Simulation summary

CuAu-I ordered In0.5Ga0.5As (P-4m2, tetragonal) was studied in DFT-r2SCAN, where its volume equals 25.5 Å³/atom.
orthorhombic In1 S2 Sb1 Te1 (Imm2, orthorhombic) was studied in DFT-PBE, where its volume equals 34.5 Å³/atom.
Experimentally, SiC (P63mc) has a volume of 10.34 Å³/atom (diffraction). Within DFT-PBE, 2H-SiC (P63mc) is found to have a volume of 10.6 Å³/atom.
Within PET-MAD-S 1.6+D3(BJ) (machine-learned potential), rhombohedral Ba1 Cd1 Cl2 F2 (R-3m, rhombohedral) is found to have a volume of 24.1 Å³/atom.
tetragonal C2 Ta1 Zr1 (P4/mmm, tetragonal) was studied in DFT-PBE, where its volume equals 12.0 Å³/atom.
monoclinic ordered Ge0.25Si0.75O2 (C2/m, monoclinic) was studied in MACE-MPA-0 (machine-learned potential), where its volume equals 8.5 Å³/atom.
Within PBE+D3(BJ), HgZnSTe (P-4m2) is found to have a volume of 27.1 Å³/atom.
In the lab, unstrained Fe1 Ni1 (P4/mmm) shows a volume of 11.49 Å³/atom (diffraction). Within PET-OMat-S (machine-learned potential), monoclinic Fe1 Ni1 (C2/m, monoclinic) (+1.5% equibiaxial strain in (100)) is found to have a volume of 11.5 Å³/atom.